First-principles data

## InPO4 [#152]
GGA-PBEsol results
remark: doubtful
hole mass (harmonic mean over directions): 4.118 m_e

## InV2O4 [#227], in the unit cell of V2AlO4
DFT-LDA results
mean distance to the nearest neighbour: 1.915 Å
mean distance from the In site to its 4 nearest neighbours: 1.915 Å

## 2H-SnS2, (0001) biaxial strain, ε = -1%
vdW-DF-cx results
volume: 22.5 Å³ per atom

## CaK2NI [#123]
LAK results
calculated band gap: 0.00 eV

## TiCo [#221], in the unit cell of CoFe
MACE-MPA-0 (machine-learned potential) results
bulk modulus: 241 GPa
experiment: unstrained TiCo (Pm-3m): bulk modulus = 154 GPa

## fluorite-type ScH2
GGA-PBEsol results
volume: 8.8 Å³ per atom
experiment: volume = 9.12 Å³/atom (diffraction)

## Y2Cr2O3S3 [P-4m2], on the lattice of Y2Ti2O3S3
GGA-PBE results
density of states within about 0.2 eV of the Fermi level: 0.338 states/eV per atom
spin polarisation near the Fermi level: 93.46 %
largest spin moment on one atom: 2.188 μB

## zinc-blende SiC, (111) biaxial strain, ε = +1%
Tersoff (force field) results
energy relative to the unstrained cell: 3.752 meV/atom
mean in-plane stress, positive in tension: 5.846 GPa

## NiCo2RuSi8 [#123]
GFN1-xTB (tight binding) results
remark: doubtful: it relaxed to a cell whose proportions differ from the given one's by over 8%; without LO-TO splitting
top optical phonon: 416 cm⁻¹

## Lu2TaNbO8 [Immm]
HSE06@PBE results
calculated band gap: 4.41 eV

## TlZnGe [#186]
PET-MAD-S 1.6 (machine-learned potential) results
elastic constant C44: 1.92 GPa

## Ti4CN3 [C2/m], +1.2% biaxial strain in the (001) plane
GFN1-xTB (tight binding) results
volume: 9.5 Å³ per atom

## Sr2AsH [#123], (001) biaxial strain, ε = -1%
GGA-PBE results
energy relative to the unstrained cell: 1.838 meV/atom
mean in-plane stress, positive in tension: -1.079 GPa

## Na2TaNbO6 [R3], +0.75% biaxial strain in the (0001) plane
GGA-PBE results
energy relative to the unstrained cell: 1.300 meV/atom
mean in-plane stress, positive in tension: 2.060 GPa

## ZnSn2CaO4 [#99]
PBE+D3(BJ) results
volume: 15.1 Å³ per atom

## Sn2RbCsCl6 [#123]
PBE+D3(BJ) results
calculated smallest direct gap: 0.634 eV